DFT results

PBE predicts that Eu₂SeTe [#166] (+0.8% equibiaxial strain in (0001)) has a net spin moment of 3.49 μB/atom. PBEsol gives L12 Pd₃Fe (+2.4% equibiaxial strain in (001)) a net spin moment of 1.06 μB/atom. When unstrained Pd3Fe (Pm-3m) is measured, the saturation moment per atom is 1.09 μB (experimental moment per formula unit). PBEsol predicts that BaCrSb₂ [#139] (under 3 GPa pressure) has a net spin moment of 0.00 μB/atom. r2SCAN predicts that NaMn₂F₆ [#150] has a net spin moment of 1.00 μB/atom. PBE+U predicts that Eu2Ni12SiP6 [P-6] has a net spin moment of 0.00 μB/atom. LAK gives V₂Se₂Te [#160] a net spin moment of 0.81 μB/atom. WC predicts that CsCl-type CoSi [#221] has a net spin moment of 0.29 μB/atom. vdW-DF-cx predicts that MnCl2 [C2/m] (+2% uniaxial strain along [100]) has a net spin moment of 0.00 μB/atom.